Calculated properties

## Hg1 Mg2 S4 Zn1 (P3m1, #156), point defect Tl_Hg, substituted fraction x = 1/4
LDA results
remark: doubtful: the moment doesn't fit the electron count, so bands are partly filled on this k-mesh
theoretical widest band gap in the vicinity of the Fermi level: 0.577 eV
theoretical ε(lowest unoccupied) − ε(highest occupied): 0.000 eV

## chalcopyrite cadmium tin phosphide (I-42d, #122), point defect Ca_Sn, substituted fraction x = 1/10
HSE06 results
theoretical widest band gap in the vicinity of the Fermi level: 1.124 eV
theoretical ε(lowest unoccupied) − ε(highest occupied): 0.000 eV
measured: undoped CdSnP2 (I-42d): band gap = 1.17 eV

## ilmenite-type calcium stannate, point defect Au_Sn, x_Au = 25%
RS-DDH results
theoretical widest band gap in the vicinity of the Fermi level: 2.922 eV
theoretical ε(lowest unoccupied) − ε(highest occupied): 2.922 eV
net spin magnetic moment per cell: 1 Bohr magnetons
maximum local spin moment: 0.371 Bohr magnetons
measured: undoped CaSnO3 (R-3): band gap = 4.4 eV (powder, optical absorption)

## As1 Ir1 Te1 (P2_13, #198), point defect Ir_As^0, supercell size: 48 atoms
DD-r2SCANH results
theoretical widest band gap in the vicinity of the Fermi level: 1.373 eV
theoretical ε(lowest unoccupied) − ε(highest occupied): 1.373 eV

## Al6 As5 Sb1 (R3, #146), point defect P_Sb, substituted fraction x = 1/4
B1WC results
theoretical widest band gap in the vicinity of the Fermi level: 2.309 eV
theoretical ε(lowest unoccupied) − ε(highest occupied): 2.309 eV

## SrBiNO5 (P1), Sn substituting for Bi, 1 in 4
PBEsol results
remark: doubtful: it relaxed to a cell whose proportions differ from the given one's by over 8%
theoretical widest band gap in the vicinity of the Fermi level: 0.971 eV
theoretical ε(lowest unoccupied) − ε(highest occupied): 0.599 eV

## Pb5 S1 Se7 Sn3 (Pm, #6), point defect Se_Pb^0 (site 2 of 5), supercell size: 32 atoms
HSE06 results
theoretical widest band gap in the vicinity of the Fermi level: 0.643 eV
theoretical ε(lowest unoccupied) − ε(highest occupied): 0.643 eV

## Fe1 Li1 Mg1 O3 (C2, #5), point defect V_Li^0, supercell size: 36 atoms
HSE06 results
theoretical widest band gap in the vicinity of the Fermi level: 2.316 eV
theoretical ε(lowest unoccupied) − ε(highest occupied): 0.000 eV
net spin magnetic moment per cell: 1 Bohr magnetons
maximum local spin moment: 4.164 Bohr magnetons

## F6 Mo1 Ni1 (R-3, #148), point defect Mo_Ni^0, supercell size: 32 atoms
r2SCAN+rVV10 results
theoretical widest band gap in the vicinity of the Fermi level: 0.988 eV
theoretical ε(lowest unoccupied) − ε(highest occupied): 0.000 eV

## Cl2 Cs2 F4 Hf1 (C2/m, #12), point defect V_F^0, supercell size: 36 atoms
GW (G0W0 from r2SCAN) results
theoretical widest band gap in the vicinity of the Fermi level: 5.027 eV
theoretical ε(lowest unoccupied) − ε(highest occupied): 3.008 eV

## beta-GaS (P63/mmc), Ru substituting for Ga, 1 in 16
HSE06+D3(BJ) results
theoretical widest band gap in the vicinity of the Fermi level: 0.453 eV
theoretical ε(lowest unoccupied) − ε(highest occupied): 0.000 eV
measured: undoped GaS (beta, hexagonal layered, P63/mmc): band gap = 2.62 eV (single crystal, 10 K, optical transmission)

## Zn3S2Te (Imm2), neutral Zn vacancy (next to 3 S and 1 Te), 30-atom cell
r2SCAN results
theoretical widest band gap in the vicinity of the Fermi level: 1.868 eV
theoretical ε(lowest unoccupied) − ε(highest occupied): 0.000 eV

## Cs2CuAuBr6 (I4/mmm)
HISS results
theoretical widest band gap in the vicinity of the Fermi level: 2.262 eV
theoretical ε(lowest unoccupied) − ε(highest occupied): 1.975 eV

## Al3 As2 B1 P2 (Pmm2, #25), point defect Sn_Al (next to 4 As), substituted fraction x = 1/12
optB86b-vdW results
theoretical widest band gap in the vicinity of the Fermi level: 0.738 eV
theoretical ε(lowest unoccupied) − ε(highest occupied): 0.000 eV

## monoclinic silver carbonate
BLYP results
theoretical widest band gap in the vicinity of the Fermi level: 0.618 eV
theoretical ε(lowest unoccupied) − ε(highest occupied): 0.618 eV
measured: band gap = 2.36 eV (monoclinic, powder, UV-vis diffuse reflectance)

## chalcopyrite AgInS2 (I-42d)
HSE06 results
theoretical widest band gap in the vicinity of the Fermi level: 1.518 eV
theoretical ε(lowest unoccupied) − ε(highest occupied): 1.518 eV
measured: band gap = 1.9 eV (chalcopyrite, 298 K, low-temperature form)

## Ba1 O8 P2 Th1 (C2/c, #15)
r2SCAN+D3(BJ)-ATM results
theoretical widest band gap in the vicinity of the Fermi level: 5.859 eV
theoretical ε(lowest unoccupied) − ε(highest occupied): 5.859 eV

## In4GaN5 (R3m), O substituting for N (site 5 of 5), 1 in 15
HSE06 results
theoretical widest band gap in the vicinity of the Fermi level: 0.236 eV
theoretical ε(lowest unoccupied) − ε(highest occupied): 0.000 eV
measured: Ga0.2In0.8N (alloy, P63mc): band gap = 0.98 eV (film, 10 K, photoluminescence)

## barium bismuth oxyborate (C2/m, #12), point defect V_Bi^0, supercell size: 42 atoms
DSH results
remark: doubtful
theoretical widest band gap in the vicinity of the Fermi level: 3.263 eV

## fergusonite gadolinium tantalate (C2/c, #15), point defect S_O (4-fold site), substituted fraction x = 1/16
HSE06 results
theoretical widest band gap in the vicinity of the Fermi level: 4.672 eV
theoretical ε(lowest unoccupied) − ε(highest occupied): 4.672 eV
net spin magnetic moment per cell: 28 Bohr magnetons
maximum local spin moment: 6.845 Bohr magnetons

## Ge1 N4 Si1 Zn2 (Pm, #6), point defect N_Zn^0 (4-fold site), supercell size: 32 atoms
DSH results
theoretical widest band gap in the vicinity of the Fermi level: 2.848 eV
theoretical ε(lowest unoccupied) − ε(highest occupied): 2.848 eV
net spin magnetic moment per cell: 1 Bohr magnetons
maximum local spin moment: 0.435 Bohr magnetons

## Hf3 O8 Sn1 (C2/m, #12)
PBEsol results
theoretical widest band gap in the vicinity of the Fermi level: 2.706 eV
theoretical ε(lowest unoccupied) − ε(highest occupied): 2.706 eV

## β-indium monoselenide, point defect Zr_In, substituted fraction x = 1/16
DD-RSH-CAM results
remark: doubtful: the k-mesh, or the interpolation on it, may be too coarse
theoretical widest band gap in the vicinity of the Fermi level: 0.996 eV
net spin magnetic moment per cell: 0.500 Bohr magnetons
maximum local spin moment: 0.214 Bohr magnetons
measured: InSe (P63/mmc): band gap = 1.34 eV (as the energy of the lowest free exciton, at 17 K, by optical absorption, on a single crystal)

## kyanite (Al2SiO5)
B3PW91 results
theoretical widest band gap in the vicinity of the Fermi level: 8.012 eV
theoretical ε(lowest unoccupied) − ε(highest occupied): 8.012 eV
measured: band gap = 9.4 eV (kyanite, 300 K, normal-incidence specular reflectance)